Computed values

Calculations on wurtzite CdO (+1% uniaxial strain along [1-100]) with SOGGA yield a volume per atom of 16.2 Å^3/atom. Experimentally, unstrained CdO (Fm-3m) has a volume of 12.94 Å³/atom (diffraction).
Calculations on MnCuAl intermetallic (space group No. 129) with SevenNet-0 (machine-learned potential) yield a volume per atom of 11.9 Å^3/atom.
Calculations on Ba2OBrI (space group C2/m, monoclinic) with DFT (PBEsol) yield a compression modulus of 15 GPa.
Calculations on Sn$_3$AsO$_4$F$_3$ (space group No. 146) with HSE06 hybrid DFT yield a calculated band gap of 4.64 eV.
Calculations on NbRuRhCu intermetallic (space group No. 47) with r2SCAN meta-GGA yield a ρ of 10.68 g/cm3, an average distance from each atom to its closest neighbor of 2.648 Å, a cell length a of 3.545 Å, a unit-cell parameter b of 3.935 Å, a unit cell dimension c of 4.017 Å and an average Rh-site bond length (12 nearest neighbors) of 2.713 Å.
Calculations on In$_3$SbSe$_2$ (space group No. 139) (+2.4% uniaxial strain along [110], other dimensions held) with DFT-LDA yield a D(E) averaged from about 0.2 eV below to about 0.2 eV above E$_F$ of 0.337 states/eV per atom, a total energy per atom referenced to zero strain of 4.739 meV per atom and a uniaxial stress (+ tensile, − compressive) of 2.418 GPa.
Calculations on SrCaMgGa (space group F-43m) with DFT (PBEsol) yield an elastic Debye temperature θ$_D$ of 259.6 K.
Calculations on TaFe$_2$Ni intermetallic (space group No. 123) (at 2.5 GPa) with AM05 yield a calculated band gap of 0.00 eV.
With r2SCAN meta-GGA, we obtain for ordered Ta$_{0.5}$Nb$_{0.5}$C (space group No. 59) an elastic Debye temperature θ$_D$ of 680.8 K.
Calculations on HfTi2Zn3 (space group P-3m1) with r2SCAN+D3(BJ) yield a volume per atom of 15.8 Å^3/atom.
With HSE06 hybrid DFT, we obtain for InGaPSb (space group Pmm2) a volume per atom of 27.1 Å^3/atom.
With BEEF-vdW, we obtain for HgZn3S3Se (space group R3m) (remark: without LO-TO splitting) a top zone-centre optical mode of 316 1/cm.
With vdW-DF-cx, we obtain for Ag$_2$ZnGeTe$_4$ (space group No. 82) a volume per atom of 30.2 Å^3/atom.
With TPSSh, we obtain for half-Heusler ScRhTe (+1.5% biaxial strain in the (001) plane) a calculated band gap of 0.84 eV.
Calculations on KGeO6I (space group P312) with PBEsol+D3(BJ) yield a stiffness matrix element C33 of 55.99 GPa, a stiffness matrix element C44 of 20.06 GPa, a ν$_{VRH}$ of 0.276, a polycrystalline longitudinal sound velocity of 5.043 km s⁻¹, a transverse sound velocity v$_t$ of the polycrystalline aggregate of 2.805 km s⁻¹ and an elastic Debye temperature θ$_D$ of 382.9 K.
With PET-MAD-S 1.6+D3(BJ) (machine-learned potential), we obtain for ordered Al$_2$Se$_{0.5}$S$_{2.5}$ (space group No. 8) a polycrystalline shear modulus in the Voigt-Reuss-Hill approximation of 26.10 GPa, a polycrystalline Young's modulus (Hill) of 66.07 GPa, a highest zone-center phonon frequency of the computed cell of 528.3 1/cm, an excess enthalpy over a mechanical mixture of P3m1 Al$_2$Se$_3$ and P3m1 Al$_2$S$_3$ of 3.627 meV per atom and a ν$_{VRH}$ of 0.266.
Calculations on CsK2BiF6 (space group R3) with DFT (PBEsol) yield an average high-frequency dielectric constant of 2.282, a directionally averaged long-wavelength refractive index of 1.511 and a signed birefringence (n$_ε$ − n$_ω$) of -0.014.
With r2SCAN meta-GGA, we obtain for the barium palladium antimonide BaPdSb (space group No. 187) a ρλ figure of merit for basal-plane transport of 13.96 10⁻¹⁶ Ω m² and a ρ$_0$ × λ (∥ c) of 78.54 10⁻¹⁶ Ω m².
With r2SCAN meta-GGA, we obtain for KRbMg2As2 (space group P4mm) a ΔH$_f$ of -0.84 eV/atom.
Calculations on ordered CaCd$_{0.5}$Zn$_{0.5}$O$_2$ (space group No. 121) with DFT (PBEsol) yield a volume per atom of 15.1 Å^3/atom.
With r2SCAN meta-GGA, we obtain for Hf$_4$CN$_3$ (space group No. 65) a volume per atom of 11.8 Å^3/atom.
Calculations on the calcium palladium oxide Ca$_2$PdO$_4$ (space group No. 65) with HSE06 hybrid DFT yield a calculated smallest direct gap of 3.104 eV.
With BEEF-vdW, we obtain for CdNbNi$_2$ intermetallic (space group No. 123) (remark: without LO-TO splitting) a top zone-centre optical mode of 234 1/cm.
Calculations on CaLa$_2$Ir intermetallic (space group No. 160) with SOGGA yield a D(E) averaged from about 0.2 eV below to about 0.2 eV above E$_F$ of 1.039 states/eV per atom and an average Fermi velocity of 2.988 10⁵ m/s.
Calculations on Sc$_3$Pt$_2$Ga intermetallic (space group No. 71) with r2SCAN meta-GGA yield a D(E) averaged from about 0.4 eV below to about 0.4 eV above E$_F$ of 0.520 states/eV per atom and a highest zone-center phonon frequency of the computed cell of 312.0 1/cm.
Calculations on Pd$_2$AuZn$_3$ intermetallic (space group No. 123) with LDA (VWN) yield a D(E) averaged from about 0.2 eV below to about 0.2 eV above E$_F$ of 0.304 states/eV per atom.
Calculations on Nb$_6$InSn intermetallic (space group No. 200) (-2% uniaxial strain along [001]) with OFR2 yield a D(E) averaged from about 0.2 eV below to about 0.2 eV above E$_F$ of 1.424 states/eV per atom.
With r2SCAN meta-GGA, we obtain for HfGeO$_4$ (space group No. 65) (+1% biaxial strain in the (001) plane) a calculated smallest direct gap of 2.217 eV.
Calculations on NiSnO2 (space group P63/mmc) with DFT (PBEsol) (remark: not the ground state; doubtful) yield a volume per atom of 12.4 Å^3/atom.
With DFT (PBEsol), we obtain for In3Sc2Au2Zn (space group P-4m2) a D(E) averaged from about 0.2 eV below to about 0.2 eV above E$_F$ of 0.420 states/eV per atom.
With PET-MAD-S 1.6+D3(BJ) (machine-learned potential), we obtain for the lithium zinc aluminum sulfide LiZn$_2$AlS$_4$ (space group No. 121) a compression modulus of 63 GPa.
With PBEsol+DMFT, we obtain for HfRhPtMg (space group I-4m2) a largest long-lived d-shell local moment in the paramagnetic state of 0.031 Bohr magnetons, a largest instantaneous d-electron local moment of 1.135 Bohr magnetons and a quasiparticle mass renormalization of 1.030.